Calculated properties

LaNi2P2 in I4/mmm by LAK -> calculated E_gap 0.0 eV; vs measured: band gap = 0 eV (a metal, no gap)
TiNiGe half-Heusler by DFT (PBEsol) -> calculated E_gap 0.6 eV
RuSe2 in Pa-3 by HSE06 hybrid DFT -> calculated E_gap 1.1 eV; vs measured: band gap = 0.9 eV
Heusler HfPd2Al, P = 4 GPa by DFT (PBEsol) -> calculated E_gap 0.0 eV; vs measured: HfPd2Al (L2_1, Fm-3m) at ambient pressure: band gap = 0 eV (a metal, no gap)